- TiMoWO9 [P4mm]: DFT (PBEsol) volume 13.9 Å³ per atom
- ordered Si0.2Ge0.8 [R-3m], under biaxial strain of -2% in the (11-20) plane: r2SCAN meta-GGA volume 21.5 Å³ per atom
- hexagonal TaB2: r²SCAN-L volume 9.2 Å³ per atom [measured: volume 8.98 Å³/atom (diffraction)]
- Zr5Tl [Cmmm], +2.4% biaxial strain in the (010) plane: DFT (PBEsol) volume 22.2 Å³ per atom
- Au2InPd7Sn2 [Cm], 10 GPa: DFT (PBEsol) volume 15.5 Å³ per atom
- C14H14N4O4 [P-1], +4.5% biaxial strain in the (100) plane: HSE06+D3 volume 9.8 Å³ per atom [measured: unstrained C14H14N4O4 (P-1): volume 9.93 Å³/atom (298 K, diffraction)]
- CsCl-type IrAl, under biaxial strain of +1.5% in the (111) plane: SCAN+rVV10 volume 13.2 Å³ per atom
- Y2CoNi3Si4 [P-4m2]: DFT (PBEsol) volume 14.3 Å³ per atom
- MnCo2Al2Ga2 [P-4m2]: PET-OMat-S (machine-learned potential) volume 13.4 Å³ per atom
- K2CaBr4 [I4/mmm]: PET-MAD-S 1.6+D3(BJ) (machine-learned potential) volume 36.7 Å³ per atom
- PtCo2NiGe4 [Pm]: DFT-LDA volume 13.5 Å³ per atom
- ordered In0.75Ga0.25Se [P3m1], -2.4% uniaxial deformation along [11-20]: r²SCAN+D3(BJ) volume 27.9 Å³ per atom
- Ti2MnFePt2Al2 [P-4m2]: MACE-MPA-0 (machine-learned potential) volume 13.8 Å³ per atom
- B20 MnSi, +0.5% uniaxial deformation along [001]: DFT (PBEsol) volume 11.3 Å³ per atom [measured: unstrained MnSi (P213): volume 11.82 Å³/atom (diffraction)]
- Ba4AsS3 [Pm-3m], under biaxial strain of +1.2% in the (111) plane: r2SCAN meta-GGA volume 34.5 Å³ per atom
- Na4NiPtSe4 [Cm]: DFT (PBEsol) volume 21.7 Å³ per atom